First-principles data

Rb3TaTe4 in I-43m, (001)-plane biaxial strain: +3.6%, cell clamped out of plane by r2SCAN => effective mass of electrons 0.86 m_0
Hf3SnSi in Cmmm by r2SCAN => formation energy -0.58 eV per atom
Zr4FeIr3 in I4/mmm by PBEsol => net spin moment 0.20 μ_B/atom
Sn4Hg4Te3Se5 in Cmm2 by r2SCAN+rVV10 => N(E) within ~0.4 eV of EF 0.156 states/eV per atom
orthorhombic CsPbBr3, (010)-plane biaxial strain: -1.5% by r2SCAN+rVV10 => hole conductivity effective mass (directional harmonic mean) 1.445 m_0; vs measured: unstrained CsPbBr3 (Pnma): hole mass 0.24 m_e (single crystal, angle-resolved photoelectron spectroscopy)
Mn8Ge in I4/mmm by BEEF-vdW => V/N 11.2 Å³/atom
In4Ga2Te3Se3 in P3m1 by HSE06+D3 => theoretical direct band gap 1.014 eV
Ag2Bi2O2SSe in P4mm by evGW0@r2SCAN => theoretical VBM–CBM gap 1.07 eV
Sr2IrAl2 in C2/m by r2SCAN+D3(BJ)-ATM+SOC (remark: doubtful: it includes the strain energy of another functional's geometry) => formation energy -0.45 eV per atom
C16H8Se3 in P212121, on the lattice of C16H8S3 by r2SCAN+D3(BJ) => hole conductivity effective mass (directional harmonic mean) 2.987 m_0
Sr2FeO4 in I4/mmm, spins parallel by r2SCAN => N(E) within ~0.4 eV of EF 0.131 states/eV per atom, spin polarisation of the electronic states near the Fermi level 15.73 %, largest atomic spin magnetic moment 3.233 μB; vs measured: Sr2FeO4 (I4/mmm): ordered moment 3.5 μB (for Fe, the largest in a cycloid that falls to 1.9 μB, at 1.8 K, by neutron diffraction, on a powder)
Co2Pt2Ni3Al7 in P4/mmm, on the lattice of Ir2Pt2Ni3Al7 by HSE06 => N(E) within ~0.4 eV of EF 0.297 states/eV per atom